Computed values

Crystal	Space group	System	lab value	Theory	Remark	Computed smallest direct gap [eV]
vacancy-ordered double perovskite PdCs$_{2}$Br$_{6}$	-	-	-	HSEsol	-	1.572
spinel In$_{2}$CdO$_{4}$	-	+2.25% biaxial strain in the (110) plane	-	RPBE	-	0.937
SnAl$_{2}$CaO$_{6}$	R32	at 5 GPa	-	revPBE+D3(BJ)	-	1.405
ZrPbY$_{2}$O$_{6}$	R32	on the lattice of Sc2PbZrO6	-	LAK	-	2.425
K2Te	Fm-3m	-	-	mBJ	-	3.984
Ti$_{2}$PbBaO$_{6}$	Fm$\bar{3}$m	at 4 GPa	-	AM05	-	1.895
cubic perovskite SnPbO$_{3}$	-	-	SnPbO3 (Fd-3m): band gap 2.8 eV (powder, UV-vis diffuse reflectance)	GGA-PBE	-	2.021
SnCsClIBr	P4/mmm	+2.4% uniaxial strain along [100], other dimensions held	-	GGA-PBE	-	0.475
ordered Sn$_{0.25}$Si$_{0.75}$	P$\bar{4}$m2	+2.4% shear strain between [001] and [100]	-	WC	-	0.510
Nb$_{2}$O$_{5}$	I4/mmm	-	Nb2O5 (orthorhombic, Pbam): band gap 3.5 eV	HSE06@PBE	-	2.918
argutite (GeO$_{2}$)	-	-	band gap 4.68 eV (rutile)	GW (G₀W₀@PBEsol)	-	3.666
BaCaTi2O6	P4mm	+2% biaxial strain in the (001) plane	-	PBEsol+U	-	2.352
ScN	P63/mmc	started as NiAs type	ScN (rock-salt, Fm-3m): smallest direct gap 2.1 eV	GGA-PBE	doubtful: the gap is so narrow that the bands may be crossed or inverted	0.024
CSiO4	F-43m	-	-	PBE0	-	8.327
lonsdaleite (C)	-	-	C (diamond, Fd-3m): smallest direct gap 7.3 eV (Γ25'v to Γ15c)	HSE06 hybrid DFT	-	6.359
H$_{2}$Sb$_{2}$HfO$_{6}$	P$\bar{3}$m1	at 6 GPa	-	GW (G₀W₀@PBE)	-	4.238